Calculated properties

compound	symmetry	system	experiment	theory	computed smallest direct gap [eV]
K2BC3N3	Fdd2	(010)-oriented surface, 6.6 Å film	-	HSE	3.171
Ga3Al2P5	Imm2	(100)-oriented surface, 7.7 Å film	-	LDA	1.264
Cs2TlSb	Imm2	-	-	HLE16	1.099
strontium selenate	I4_1/a	(001)-oriented surface, 12.1 Å film	-	HSE03	5.480
Hg2ZnS3	Cmc2_1	(100)-oriented surface, 18.1 Å film	-	HSE	1.699
Ca2MgSe3	Immm	(100)-oriented surface, 6.1 Å film	-	r²SCAN	0.894
Ga2PSb	Cm	-	-	HSE	1.081
Ba2SnTe3	C2/c	(001)-oriented surface, 13.6 Å film	-	GGA-PBEsol	1.594
Sr2Ca2Bi2S	I4/mmm	(100) surface, 10.3 Å film	-	HSE	1.057
cadmium sulfide	Pmmn	(010)-oriented surface, 12.7 Å film	bulk CdS (P63mc): band gap 2.58 eV (at 1.3 K)	TASK	2.893
Bi3PS3	P2_1/m	(010)-oriented surface, 8.1 Å film	-	N12-SX	1.248
Rb4BeP2	R-3m	(11-20)-oriented surface, 11.5 Å film	-	HSE	1.024